At the derived from a Pourbaix diagram (r²SCAN, with tabulated energies of ions and oxides) level, InMo₃Te₃ [P6₃/m] shows a maximum Pourbaix decomposition energy per Mo atom at pH 0 from −0.2 to 0.2 V of 1.73 eV. At the r²SCAN level, antifluorite diiridium phosphide shows a rigidity modulus of 103 GPa and an E of 278 GPa. According to r²SCAN, Al2Ti2O7 [C2/m] has a heat of formation of -3.25 eV/atom. At the r²SCAN+rVV10 level, TiP₂S₆ [R3] shows a ρ of 2.53 g/cm³, an energy relative to competing phases of -31 meV atom⁻¹ and an atomization energy per atom of 4.07 eV/atom. At the r²SCAN level, LaIr2Si2 [P4/nmm] shows a ρ of 10.93 g/cm³, an energy relative to competing phases of 23 meV atom⁻¹, an atomization energy per atom of 6.61 eV/atom and a total density of states (TDOS) at EF of 0.54 per eV per atom. At the r²SCAN level, Gd₂AgO₄ [Cmce] shows a ρ of 8.18 g/cm³, an energy relative to competing phases of 5 meV atom⁻¹ and an atomization energy per atom of 5.90 eV/atom. According to r²SCAN+rVV10, Fe₂HfBr₁₀ [P1̄] has a ρ of 4.82 g/cm³, an energy relative to competing phases of 3 meV atom⁻¹ and an atomization energy per atom of 3.43 eV/atom. According to PBE, LuIr₃ [R3̄m] has a heat of formation of -0.55 eV/atom. At the r²SCAN+rVV10 level, AgNi₂F₆ [P2₁/c] shows a ρ of 5.25 g/cm³, an energy relative to competing phases of 37 meV atom⁻¹ and an atomization energy per atom of 3.97 eV/atom. Measurements on CoF3 (R-3c) find a volume of 12.09 Å³/atom (diffraction). At the HSE06 level, cobalt trifluoride [I4/mcm] shows a V/N of 13.8 Å3/atom. According to rev-vdW-DF2, alpha-gallium germanium telluride has a V/N of 28.3 Å3/atom. According to r²SCAN, LiPbAlF₆ [P6₃22] has a heat of formation of -3.30 eV/atom.